C7H5NO5 (P-1): theory against experiment

### Volume
| source | value | notes |
|---|---|---|
| r²SCAN+rVV10 | 9.41 Å³/atom | calculated |
| r²SCAN+D3(BJ)-ATM | 9.692 Å³/atom | calculated |
| PET-OMat-S+D3(BJ) (machine-learned potential) | 9.812 Å³/atom | calculated |
| r²SCAN+D3(BJ) | 9.581 Å³/atom | calculated |
| rVV10 | 9.642 Å³/atom | calculated |
| r²SCAN+D4 | 9.646 Å³/atom | calculated |
| SevenNet-0+D3(BJ) (machine-learned potential) | 10.32 Å³/atom | calculated |
| HSE06+D3 | 9.874 Å³/atom | calculated |
| measured | 9.91 Å³/atom | 120 K, diffraction |
| measured | 9.91 Å³/atom | 120 K, diffraction |
| measured | 10.21 Å³/atom | 298 K, diffraction |